We ran EAM (force field) on PtAgCu2 (R-3m) and found that its second-order elastic constant C44 is 34.94 GPa, its ν_H is 0.361, its polycrystalline longitudinal elastic wave velocity v_l is 3.872 km s⁻¹, its polycrystalline transverse sound velocity is 1.806 km s⁻¹ and its elastic-constant Debye temperature T_D is 252.3 K.
When hcp Rh (P63/mmc) is calculated with MACE-MPA-0 (machine-learned potential), the volume is 14.1 Å^3/atom. In experiments on Rh (Fm-3m), the volume is 13.75 Å³/atom (diffraction).